In experiments on Na2AgAs (C2221), the volume is 22.60 Å³/atom (diffraction). Calculations on Na2AgAs in Cmcm with DFT (PBEsol) yield a volume of 22.4 Å³/atom.